thallium antimony telluride (R-3m) by WC (remark: doubtful: the gap is so narrow that the bands may be crossed or inverted) → calculated energy band gap 0.11 eV
aluminum arsenide by GW (G0W0 from PBE) → calculated energy band gap 1.94 eV; vs measured: band gap 2.16 eV
As2CaCd2 (P-3m1) by PBE → calculated energy band gap 0.18 eV
chalcopyrite CdGeAs2 (I-42d), (110) surface, 8.4 Å film by PBE → calculated energy band gap 0.61 eV; vs measured: bulk CdGeAs2 (I-42d): band gap 0.54 eV (298 K)